First-principles data

## N3 Nb2 Ta1 [No. 71], at 1.5 GPa
r2SCAN meta-GGA results
density of states within about 0.2 eV of the Fermi level: 0.443 states/eV per atom

## Co1 Fe1 Pd6 [No. 123], at 2.5 GPa
DFT (PBEsol) results
density of states within about 0.2 eV of the Fermi level: 1.299 states/eV per atom
spin polarisation near the Fermi level: -61.31 %
largest spin moment on one atom: 3.257 μB

## Cl2 O1 Se1 [No. 11], at 1.5 GPa
rev-vdW-DF2 results
median energy of the optical transitions: 4.508 eV

## Cs2 S2 Se1 [No. 36], -1% uniaxial strain along [001]
SOGGA11 results
remark: doubtful: it relaxed to a cell whose proportions differ from the given one's by over 8%
volume: 52.2 Å³ per atom

## Co2 Pt3 [No. 12], on the lattice of Co2Ni3
AM05 results
magnetic moment: 0.55 μB per atom

## Br5 Cl1 K2 Zr1 [No. 107], on the lattice of Rb2ZrBr5Cl
HSE06 hybrid DFT results
calculated band gap: 3.94 eV

## Mg5 Sn3 [No. 123]
PET-OMat-S (machine-learned potential) results
bulk modulus: 42 GPa

## Mo2AsP [Pmm2]
DFT-LDA results
density of states within about 0.4 eV of the Fermi level: 0.459 states/eV per atom

## Au1 Cu2 Sc4 Zn1 [No. 166]
PET-MAD-S 1.6 (machine-learned potential) results
volume: 18.1 Å³ per atom

## InSeBr [P63mc]
r2SCAN+D3(BJ) results
calculated band gap: 2.05 eV

## Ga2 Gd1 [No. 191], +3% uniaxial strain along [1-100]
DFT (PBEsol) results
magnetic moment: 2.39 μB per atom

## Al4 Co3 [No. 139], -0.75% biaxial strain in the (001) plane
r2SCAN meta-GGA results
calculated band gap: 0.00 eV

## Al2 Co1 Y1 [No. 63]
DFT (PBEsol) results
bulk modulus: 96 GPa

## Ag2 As2 Ba1 Ca1 [No. 164]
HSE06 hybrid DFT results
calculated smallest direct gap: 0.531 eV

## Cd3 Hg1 S1 Te3 [No. 160]
HSE06 hybrid DFT results
calculated band gap: 0.00 eV

## Au1 I5 Na4 [No. 166]
mBJ results
electron effective mass: 0.98 electron masses

## Ag2 Ga1 In2 Sn3 [No. 21], +1% biaxial strain in the (100) plane
r2SCAN meta-GGA results
volume: 23.5 Å³ per atom

## Ba3SrTa2O9 [P63/m]
DFT (PBEsol) results
remark: doubtful
hole mass (harmonic mean over directions): 3.412 m_e

## MgVO3 [Cmcm]
r2SCAN meta-GGA results
largest spin moment on one atom: 1.025 μB
median energy of the optical transitions: 7.364 eV

## Hf1 S3 Te1 V1 [No. 156]
rev-vdW-DF2 results
formation energy: -1.18 eV per atom

## C4H10N2O4 [No. 19]
rVV10 results
volume: 7.9 Å³ per atom
expt.: volume 8.11 Å³/atom (diffraction)

## Cd3 Hg1 S3 Se1 [No. 123]
DFT (PBEsol) results
reflectance at 589 nm: 32.89 %
refractive index at 589 nm: 3.641
refractive index at 193 nm: 1.263
extinction coefficient at 193 nm: 1.853

## Ga2 O6 Sr3 [No. 139]
r2SCAN meta-GGA results
electron effective mass: 0.38 electron masses

## C10H6Ga2F4N4 [No. 12]
rVV10 results
shear modulus (Hill average): 4.46 GPa
Young's modulus (Hill average): 12.14 GPa
Poisson's ratio (Hill average): 0.361

## Hf1 Rb4 Se4 [No. 121]
DFT (PBEsol) results
hole mass (harmonic mean over directions): 2.460 m_e

## Al2 Co8 Mo1 Nb1 [No. 156]
DFT (PBEsol) results
magnetic moment: 0.22 μB per atom

## sulfurous anhydride [No. 41]
HSE06+D3 results
onset of strong absorption (10 per μm): 5.351 eV
reflectance at 589 nm: 4.793 %
refractive index at 589 nm: 1.561
extinction coefficient at 589 nm: 0.000
refractive index at 193 nm: 2.198
extinction coefficient at 193 nm: 0.263
expt.: SO2 (Aea2): refractive index 1.48 (film, at 670 nm, 85 K, two-angle laser interferometry)

## Cs3VTe4 [I-43m]
DFT-LDA results
formation energy: -0.72 eV per atom

## Co1 Nb1 Si1 [No. 166]
HSE06 hybrid DFT results
remark: without LO-TO splitting
highest zone-center phonon: 368 cm⁻¹

## AlSi4Mo5 [P4/mmm]
r2SCAN meta-GGA results
volume: 14.2 Å³ per atom

## Al1 Ga1 Na2 Te4 [No. 7]
GAM results
formation energy: -0.43 eV per atom

## Fe5 Mn2 Ti1 [No. 139]
r2SCAN+rVV10 results
remark: doubtful
magnetic moment: 2.37 μB per atom